Computed values

Compound & Symmetry & System & Functional & Remark & Result & lab value \\
\hline
indium bismuthide & P4/nmm, #129 & - & DFT (PBEsol) & - & mean atomic volume 29.1 Å3/atom & volume = 29.88 Å³/atom (diffraction) \\
Hf₂Ti₂NbN₅ & Imm2, #44 & - & r2SCAN+rVV10 & - & average DOS within approximately ±0.4 eV of the Fermi level 0.419 states/eV per atom & - \\
ordered CdS₀.₅Se₀.₅ & Pm, #6 & substitutional bismuth impurity at the selenium site (BiSe) (site 2 of 4), 1 of 8 replaced & DFT (PBE) & - & substitution energy E_sub 2.51 eV & - \\
TaNb₂W₃C₅ & Cm, #8 & - & PET-OMAD-S (machine-learned potential) & - & S-wave velocity of the polycrystalline material 3.519 km/s; Debye temperature derived from elastic moduli 521.1 K & - \\
ordered W₀.₅Mo₀.₅Te₂ & Pmmn, #59 & free-standing 2D crystal, 1L & DFT (PBE) & - & EA 3.57 eV & - \\
corundum-type indium(III) oxide & - & neutral vacancy on the indium sublattice (VIn), 30-atom simulation cell & PBE0 & - & calculated largest energy gap near the Fermi level 1.229 eV; calculated HOMO-LUMO gap 0.000 eV; net μ_spin per cell 3 μ_B; maximum site-projected spin moment 0.567 μ_B & undoped In2O3 (corundum (α), R-3c): optical gap = 3.7 eV \\
cobalt disilicide & - & slab cut parallel to the (111) plane, ~12 Å thick, outermost Si replaced by W & WC & - & magnetic moment 0.00 μB per atom & - \\
CsCNS & Pnma & B substituting for C, 1 in 8 & PW91 & - & net μ_spin per cell 1 μ_B; maximum site-projected spin moment 0.520 μ_B & - \\
Hf₄AuZn(100) slab & C2/m, #12 & 22.7 Å thick & DFT (PBEsol) & - & average distance from each atom to its closest neighbor 2.881 Å; slab thickness d between the centres of the outermost atoms 20.56 Å; shortest interatomic distance 2.818 Å & - \\
half-Heusler MgCuBi & F-43m & Ge substituting for Bi, 1 in 8 & DFT (PBEsol) & - & average DOS within approximately ±0.4 eV of the Fermi level 0.173 states/eV per atom & - \\
MoNiP & P-62m, #189 & neutral vacancy on the molybdenum sublattice (VMo), pure-element reservoirs, 27-atom supercell & DFT (PBE) & doubtful: it includes the strain energy of another functional's geometry & ΔEf 0.30 eV & - \\
Ti4CN3 & R-3m & neutral Ti vacancy (next to 3 C and 3 N), 32-atom cell & DFT (PBE) & - & average DOS within approximately ±0.4 eV of the Fermi level 0.327 states/eV per atom & - \\
Pt₂AgZn(110) slab & P4/mmm, #123 & 4.0 Å thick & DFT (PBE) & - & average distance from each atom to its closest neighbor 2.686 Å; slab thickness d between the centres of the outermost atoms 2.485 Å; shortest interatomic distance 2.622 Å & - \\
ordered W₀.₆Mo₀.₄Si₂ & C2/m, #12 & - & DFT (PBEsol) & - & a 8.449 Å; b-axis lattice constant 3.200 Å; cell length c 15.00 Å; β (conventional cell) 99.18 deg & - \\
2H-SiC & P63mc & (10-10) surface, 13.4 Å film, hydrogen-capped & DFT (PBE) & - & E_surf with the bulk solid and H₂ molecules as reference states -0.060 J/m^2 & - \\
YScN2 & P4/mmm & neutral Y vacancy, 32-atom cell & DFT (PBEsol) & doubtful: the moment doesn't fit the electron count, so bands are partly filled on this k-mesh & net μ_spin per cell 0.829 μ_B; maximum site-projected spin moment 0.085 μ_B & - \\
galena (lead(II) sulfide) & - & (110) surface plane, 10.6 Å thick & DFT (PBE) & - & γ_surf 0.47 J/m^2 & - \\
Bi₂AlFeO₆ & R3, #146 & substitutional scandium impurity at the iron site (ScFe), 1 of 4 replaced & DFT (PBEsol) & not the ground state & substitution energy E_sub -6.11 eV & - \\
ordered Zr₀.₅Ti₀.₅Cl₄ & P2, #3 & - & r2SCAN meta-GGA & doubtful & harmonic average of the effective mass of holes over crystal directions 2.011 m_e & - \\
chromium triiodide & - & free-standing 2D crystal & revPBE & - & magnetic moment 0.75 μB per atom & - \\
3R-tungsten disulfide & R3m, #160 & free-standing 2D crystal, 1L & SCAN & - & electron band mass 0.28 m_e & - \\
ordered AlSe₀.₅S₀.₅ & - & substitutional antimony impurity at the selenium site (SbSe) in a sheet, 1 of 9 replaced & DFT (PBE) & doubtful & net μ_spin per cell 1 μ_B & - \\
Ag2Cu2Al & I4mm & (110) surface, 8.4 Å film & r2SCAN meta-GGA & doubtful: it includes the strain energy of another functional's geometry & γ_surf 1.19 J/m^2 & - \\
rock-salt ZrN & Fm-3m & (001) surface, 18.2 Å film & revPBE & - & electron work function 2.04 eV & ZrN (Fm-3m): work function = 3.9 eV \\
PtNiGeSi & Pmm2, #25 & - & DFT (PBEsol) & - & formation energy from the elements -0.41 eV/atom & - \\
cubic SrTiO3 & Pm-3m & Sc substituting for Ti, 1 in 8 & DFT (PBEsol) & - & a 3.920 Å; mean dopant-site bond length (CN = 6) 2.034 Å; relative change in mean atomic volume 1.854 % & - \\
ordered Li₂S₀.₅Se₀.₅ & R-3m, #166 & substitutional arsenic impurity at the sulfur site (AsS), 14.3% As doping & vdW-DF-cx & - & net μ_spin per cell 0.999 μ_B; maximum site-projected spin moment 0.295 μ_B & - \\
Co₂NiSi₆(11-20) slab & P-3m1, #164 & 5.7 Å thick & DFT (PBEsol) & - & average DOS within approximately ±0.2 eV of the Fermi level 0.535 states/eV per atom & - \\
Zn₃S₂Se & P3m1, #156 & neutral vacancy on the sulfur sublattice (VS) (site 1 of 2), 24-atom simulation cell & DFT-LDA & - & calculated largest energy gap near the Fermi level 1.164 eV; calculated HOMO-LUMO gap 1.164 eV & - \\
molybdenum(111) slab & - & 4.6 Å thick & DFT (PBE) & doubtful & electron work function 3.93 eV & work function = 4.55 eV (bcc, single crystal, (111) face) \\
Hf₂TiVO₈ & Pm, #6 & - & r2SCAN meta-GGA & - & maximum site-projected spin moment 0.982 μ_B & - \\
L12 FeNi3 & Pm-3m & - & DFT (PBE) & - & calculated energy gap 0.00 eV & - \\